First-principles data

Calculations on TiGe (F-43m, cubic) with MACE-MPA-0 (machine-learned potential) yield a volume of 26 Å3/atom.
Calculations on CdS (P63/mmc, hexagonal) with LDA yield a volume of 20 Å3/atom. Experimentally, CdS (F-43m) has a volume of 24.81 Å³/atom (diffraction).
Calculations on Al2NP (R3m, rhombohedral) with PBE yield a volume of 15 Å3/atom.
Calculations on rock-salt KCl (Fm-3m) with CHGNet 0.3.0 (machine-learned potential) yield a volume of 32 Å3/atom. In experiments on it, the volume is 30.94 Å³/atom (diffraction).
With LDA, we obtain for NbSSe (P-6m2, hexagonal) ([0001] axis strained uniaxially by -3%) a volume of 19 Å3/atom.
With PBEsol, we obtain for 2H-CuAlO2 (P63/mmc) a volume of 10 Å3/atom. In the lab, it shows a volume of 9.99 Å³/atom (diffraction).
With PBEsol, we obtain for PbSiGe2 (R3m, rhombohedral) ([0001] axis strained uniaxially by +2.4%) a volume of 27 Å3/atom.
With SevenNet-l3i5 (machine-learned potential), we obtain for Y2GaAlN4 (P3m1) a volume of 15 Å3/atom.
Calculations on anatase-type SnO2 (I41/amd) (-1.5% biaxial strain in the (100) plane) with PBEsol yield a volume of 14 Å3/atom. Measurements on unstrained SnO2 (P42/mnm) find a volume of 11.91 Å³/atom (diffraction).
Calculations on InGaP2 (P3m1) (+2.4% biaxial strain in the (0001) plane) with r2SCAN yield a volume of 24 Å3/atom.
With optB88-vdW, we obtain for Cu5S3Se2 (R3m) a volume of 19 Å3/atom.
With PBE, we obtain for Rb4AgCl5 (Immm) a volume of 34 Å3/atom.
Calculations on WNb6 (Fmmm, orthorhombic) ([100] axis strained uniaxially by +2.4%) with PBEsol yield a volume of 17 Å3/atom.
Calculations on LuS (P63/mmc, hexagonal) with PBE yield a volume of 20 Å3/atom. Experiment gives LuS (Fm-3m) a volume of 18.85 Å³/atom (diffraction).
Calculations on rocksalt HfC with LAK yield a volume of 13 Å3/atom.
With LDA, we obtain for HfZr2Fe (P4/mmm, tetragonal) a volume of 18 Å3/atom.
With PBE, we obtain for GdGa2AlO6 (Cm, monoclinic) a volume of 12 Å3/atom.
With PBEsol, we obtain for CaHfCu10 (P6/mmm, hexagonal) a volume of 14 Å3/atom.
With PBEsol, we obtain for FeLa2BiO6 (R-3) (+1.6% uniaxial strain along [1-100]) a volume of 14 Å3/atom.
Calculations on GaSb (R-3m, rhombohedral) (under 2 GPa) with PBEsol yield a volume of 28 Å3/atom.
With PET-OMat-S (machine-learned potential), we obtain for TiSn3S4Se4 (C2/m, monoclinic) ([001] axis strained uniaxially by +1.2%) a volume of 25 Å3/atom.
With MACE-MPA-0 (machine-learned potential), we obtain for LaNdO3 (P3m1, trigonal) a volume of 16 Å3/atom.
With r2SCAN, we obtain for fcc Au a volume of 18 Å3/atom. When it is measured, the volume is 16.88 Å³/atom (293 K, diffraction).
Calculations on GeSi7C7Sn (P3m1, trigonal) ([0001] axis strained uniaxially by +1%) with MACE-MPA-0 (machine-learned potential) yield a volume of 12 Å3/atom.